First-principles data

Calculations on antiperovskite InLa3N in #221 (-1% (001) biaxial strain) with optB88-vdW yield an average volume per atom of 27.2 Å^3/atom. Experiment gives unstrained InLa3N (Pm-3m) a volume of 26.96 Å³/atom (diffraction).